DFT-PBEsol predicts that Li$_2$GeF$_6$ in P$\bar{3}$1m, no. 162 has a computed E$_g$ of 6.09 eV.

hybrid DFT (HSE06) gives RbScTe2 in P63/mmc (+1.6% biaxial strain in the (0001) plane) a computed E$_g$ of 1.81 eV.

DD-RSH-CAM predicts that ZrCs$_2$Cl$_6$ in P$\bar{3}$m1, no. 164 has a computed E$_g$ of 6.96 eV. In experiments on ZrCs2Cl6 (Fm-3m), the optical gap is 4.77 eV (nanostructure, UV-visible absorption onset).

DFT (r2SCAN) gives ordered Cd$_{0.2}$Mg$_{0.8}$S$_{0.8}$Se$_{0.2}$ in R3m, no. 160 a computed E$_g$ of 2.24 eV.

HISS predicts that AlW$_2$Sb$_3$ in P$\bar{4}$m2, no. 115 has a computed E$_g$ of 0.00 eV.

r²SCAN-L gives TiHf$_2$C$_2$ in R$\bar{3}$m, no. 166 a computed E$_g$ of 0.00 eV.

hybrid DFT (HSE06) predicts that SbSAt in P2$_1$/m, no. 11 has a computed E$_g$ of 1.73 eV.

TASK predicts that PbLaRbF$_6$ in P3, no. 143 has a computed E$_g$ of 6.99 eV.

hybrid DFT (HSE06) predicts that Zn$_2$Cd$_3$MgSe$_6$ in P3m1, no. 156 (+0.8% biaxial strain in the (11-20) plane) has a computed E$_g$ of 1.74 eV.

mBEEF gives CsSbCl6 in R-3 a computed E$_g$ of 2.51 eV.

DFT-PBEsol gives Sc2CuAgSn2S6 in Cm a computed E$_g$ of 0.56 eV.

WC gives ordered In$_{0.25}$Ga$_{0.25}$Al$_{0.5}$P in Amm2, no. 38 (+0.5% biaxial strain in the (001) plane) a computed E$_g$ of 1.32 eV.

SCAN+rVV10 gives Ba2LaZrO6 in C2/m (at 12 GPa) a computed E$_g$ of 0.00 eV.

hybrid DFT (HSE06) gives Ni$_2$HfSi$_2$ in I4/mmm, no. 139 (-1% uniaxial strain along [001]) a computed E$_g$ of 0.00 eV.

PBEsol+SOC predicts that Li$_4$PoTe in P4/mmm, no. 123 has a computed E$_g$ of 1.39 eV.

DFT (r2SCAN) predicts that AuAg$_3$S$_2$ in R$\bar{3}$m, no. 166 has a computed E$_g$ of 1.96 eV.